First-principles data

Ba2NbO6P (space group P4/mmm, #123); MACE-MPA-0 (machine-learned potential) (remark: doubtful: it relaxed to a cell whose proportions differ from the given one's by over 8%); E_form: -2.44 eV atom⁻¹
MoS2Se2W (space group P3m1, #156), uniaxially strained by -2% along [11-20]; GFN1-xTB (tight binding); energy relative to the unstrained structure: 3.846 meV per atom; uniaxial normal stress (compression negative): -3.462 GPa
Ge4Ni4Pd3Si (space group I4mm, #107); AM05; density of states N(E) averaged over approximately E_F ± 0.4 eV: 0.422 states/eV per atom
Cu2GaInO4 (space group P-3m1, #164), under biaxial strain of -2.4% in the (0001) plane; PBE; mean atomic volume: 12.3 Å³ per atom
SbSI (antimony sulfide iodide) (space group P21/m, #11), uniaxially strained by -0.5% along [100]; PBE+D3(BJ); energy relative to the unstrained structure: 0.079 meV per atom; uniaxial normal stress (compression negative): -0.145 GPa
Al2CTh (space group R-3m, #166); r2SCAN; mean atomic volume: 19.6 Å³ per atom
HfIn2Si2Ti (space group P-3m1, #164); SevenNet-0 (machine-learned potential); E_form: -0.01 eV atom⁻¹
alpha-quartz SiO2 (space group P3221), +2% biaxial strain in the (0001) plane; PBEsol; energy relative to the unstrained structure: 1.623 meV per atom; mean in-plane stress (negative in compression): 1.381 GPa
Ba6O18PtV5 (space group P1, #1); PBE+U; unit-cell parameter a: 5.747 angstrom; unit cell dimension b: 5.760 angstrom; cell parameter along the c axis: 14.15 angstrom
ordered In0.5Al0.5N (space group P3m1, #156), under biaxial strain of -2% in the (0001) plane; HSEsol; computed minimum direct energy gap: 1.821 eV [observed: In0.5Al0.5N (alloy, wurtzite, P63mc): optical gap = 2.56 eV (film, sputtered on sapphire, degenerate n-type 10^20-10^21 cm-3, Burstein-Moss shifted)]
α-Ti (space group P63/mmc), at 4 GPa; MEAM (force field); mean atomic volume: 17.0 Å³ per atom [observed: Ti (P63/mmc) at ambient pressure: volume = 17.66 Å³/atom (diffraction)]
CrVO2S2 (space group Cmmm); MACE-MPA-0 (machine-learned potential) (remark: without LO-TO splitting); top zone-centre optical mode: 560 cm⁻¹
BN (space group F-43m), at 3 GPa; r2SCAN; mean atomic volume: 5.9 Å³ per atom [observed: BN (F-43m) at ambient pressure: volume = 5.91 Å³/atom (diffraction)]
BaHg2As2 (space group I4/mmm), -2.4% uniaxial strain along [110]; PET-OMAD-S (machine-learned potential); mean atomic volume: 25.4 Å³ per atom
Ge7Si6Sn (space group R3, #146); rVV10; direction-averaged hole mass m_h (harmonic mean): 0.119 m0
AlAs3GaIn (space group P3m1, #156); SCAN; computed E_gap: 0.27 eV